{"compound": "Au3SbSeTe3", "space_group": "R3m", "method": "r2SCAN", "density [g cm⁻³]": 9.011, "mean nearest-neighbour distance [Å]": 2.641, "lattice parameter a [Å]": 8.429, "c lattice constant [Å]": 10.55, "⟨dNN⟩ (Sb site, 10-fold coordination) [Å]": 3.073}
{"compound": "GaNbO4", "space_group": "I-4", "method": "PBEsol", "density [g cm⁻³]": 2.512, "mean nearest-neighbour distance [Å]": 1.823, "lattice parameter a [Å]": 5.960, "c lattice constant [Å]": 8.434, "⟨dNN⟩ (Nb site, 4-fold coordination) [Å]": 1.832}
{"compound": "ZrTaTi2", "space_group": "#225", "method": "r2SCAN", "density [g cm⁻³]": 8.235, "mean nearest-neighbour distance [Å]": 2.888, "lattice parameter a [Å]": 6.670, "⟨dNN⟩ (Ti site, 8-fold coordination) [Å]": 2.888}
{"compound": "ZrTiAg", "space_group": "P4/nmm", "method": "r2SCAN", "density [g cm⁻³]": 7.175, "mean nearest-neighbour distance [Å]": 2.901, "lattice parameter a [Å]": 3.107, "c lattice constant [Å]": 11.84, "⟨dNN⟩ (Ag site, 13-fold coordination) [Å]": 3.044}
{"compound": "LuHfZr2N", "space_group": "#123", "method": "r2SCAN", "density [g cm⁻³]": 9.440, "mean nearest-neighbour distance [Å]": 2.466, "lattice parameter a [Å]": 4.667, "c lattice constant [Å]": 4.442, "⟨dNN⟩ (Lu site, 12-fold coordination) [Å]": 3.247}
{"compound": "InAl2As3", "space_group": "#119", "method": "r2SCAN", "density [g cm⁻³]": 4.430, "mean nearest-neighbour distance [Å]": 2.493, "lattice parameter a [Å]": 4.109, "c lattice constant [Å]": 17.47, "⟨dNN⟩ (As site, 4-fold coordination) [Å]": 2.520}
{"compound": "RbKBaSrCl6", "space_group": "#146", "method": "r2SCAN", "density [g cm⁻³]": 2.590, "mean nearest-neighbour distance [Å]": 2.974, "lattice parameter a [Å]": 7.906, "c lattice constant [Å]": 19.98, "⟨dNN⟩ (Cl site, 4-fold coordination) [Å]": 3.120}
{"compound": "rutile stannic oxide", "space_group": "#136", "system": "pressurized to 4.5 GPa", "lab value": "SnO2 (cassiterite, P42/mnm) at ambient pressure: density = 7 g/cm³ (synthetic)", "method": "r2SCAN", "density [g cm⁻³]": 7.048, "mean nearest-neighbour distance [Å]": 2.039, "⟨dNN⟩ (Sn site, 6-fold coordination) [Å]": 2.050}
{"compound": "CoNi3V2Si6", "space_group": "#42", "method": "r2SCAN", "density [g cm⁻³]": 5.338, "mean nearest-neighbour distance [Å]": 2.317, "lattice parameter a [Å]": 7.585, "lattice parameter b [Å]": 7.597, "c lattice constant [Å]": 10.91, "average nearest-neighbor distance around Co (CN = 8) [Å]": 2.320}
{"compound": "Sn3As2Se5S", "space_group": "P1", "method": "PBEsol", "density [g cm⁻³]": 5.252, "mean nearest-neighbour distance [Å]": 2.539, "lattice parameter a [Å]": 6.646, "lattice parameter b [Å]": 7.091, "c lattice constant [Å]": 7.126, "avg. NN distance (S) [Å]": 2.276}
{"compound": "YNbO4", "space_group": "P2/c", "lab value": "YNbO4 (C2/c): density = 5.52 g/cm³", "method": "r2SCAN", "density [g cm⁻³]": 5.568, "mean nearest-neighbour distance [Å]": 1.968, "lattice parameter a [Å]": 5.106, "lattice parameter b [Å]": 5.430, "c lattice constant [Å]": 5.313, "lattice parameter β (conventional cell) [°]": 95.66}
{"compound": "CdAlAsTe", "space_group": "#160", "method": "r2SCAN", "density [g cm⁻³]": 5.028, "mean nearest-neighbour distance [Å]": 2.581, "lattice parameter a [Å]": 4.237, "c lattice constant [Å]": 21.79, "⟨dNN⟩ (As site, 4-fold coordination) [Å]": 2.554}
{"compound": "Mo6Ge2P", "space_group": "P-62m", "method": "r2SCAN", "density [g cm⁻³]": 9.371, "mean nearest-neighbour distance [Å]": 2.530, "lattice parameter a [Å]": 6.929, "c lattice constant [Å]": 3.204, "average Mo-site bond length (first coordination sphere) [Å]": 2.797}
{"compound": "Ti4InC2Se", "space_group": "#187", "method": "r2SCAN", "density [g cm⁻³]": 5.963, "mean nearest-neighbour distance [Å]": 2.312, "lattice parameter a [Å]": 3.196, "c lattice constant [Å]": 12.89, "⟨dNN⟩ (In site, 12-fold coordination) [Å]": 3.114}
{"compound": "CuAl7", "space_group": "P4/mmm", "method": "r2SCAN", "density [g cm⁻³]": 3.429, "mean nearest-neighbour distance [Å]": 2.749, "lattice parameter a [Å]": 3.944, "c lattice constant [Å]": 7.856, "⟨dNN⟩ (Cu site, 12-fold coordination) [Å]": 2.753}
{"compound": "LiGaSe2", "space_group": "I-42d", "lab value": "a = 5.861, c = 10.728 Å (powder X-ray diffraction); LiGaSe2 (Pna21): density = 4.24 g/cm³ (single crystal, calculated from X-ray cell)", "method": "r2SCAN", "density [g cm⁻³]": 4.173, "mean nearest-neighbour distance [Å]": 2.447, "lattice parameter a [Å]": 5.872, "c lattice constant [Å]": 10.83, "⟨dNN⟩ (Li site, 4-fold coordination) [Å]": 2.546}